HSE gives KLi2F3 (No. 189) a calculated band gap of 8.2 eV.
HSE gives ZnCl2 (zinc chloride) (No. 137) a calculated band gap of 5.4 eV.
r2SCAN+rVV10 predicts that KYAs2O7 (No. 5) has a calculated band gap of 4.6 eV.
r²SCAN gives Zr3Ru3As2Se (No. 189) a calculated band gap of 0.0 eV.
HSE predicts that In3P2SBr (No. 31) has a calculated band gap of 1.7 eV.
HSE predicts that Na2PdBr4 (No. 12) has a calculated band gap of 2.3 eV.
r²SCAN gives Mg2Pd4PbSi (R-3m) a calculated band gap of 0.0 eV.
HSE predicts that orthorhombic silver sulfate has a calculated band gap of 3.0 eV. In experiments on Ag2SO4 (Fddd), the band gap is 3.86 eV (orthorhombic, powder, 300 K, UV-vis-NIR diffuse reflectance).
r2SCAN+rVV10 predicts that BiHg4Se2Cl5 (No. 14) has a calculated band gap of 2.6 eV. Measurements on BiHg4Se2Cl5 (P21/c) find a band gap of 2.53 eV (powder, diffuse reflectance).
HSE predicts that Ca3SbP (No. 62) has a calculated band gap of 1.7 eV.
HSE predicts that Pd2ICl3 (No. 1) has a calculated band gap of 1.4 eV.
DD-r2SCANH with spin-orbit coupling predicts that BaCu2SnS4 (CBTS) (No. 152) has a calculated band gap of 1.6 eV. As measured, it has a band gap of 1.88 eV (UV-vis diffuse reflectance).
HSE gives RbTlCrO4 (No. 62) a calculated band gap of 3.5 eV.
r2SCAN+rVV10 gives RbFeSe2 (No. 15) a calculated band gap of 1.1 eV.
HSE gives Cs2PtC2 (No. 164) a calculated band gap of 1.9 eV.
DD-r2SCANH with spin-orbit coupling predicts that Li4MoO5 (No. 2) has a calculated band gap of 5.4 eV.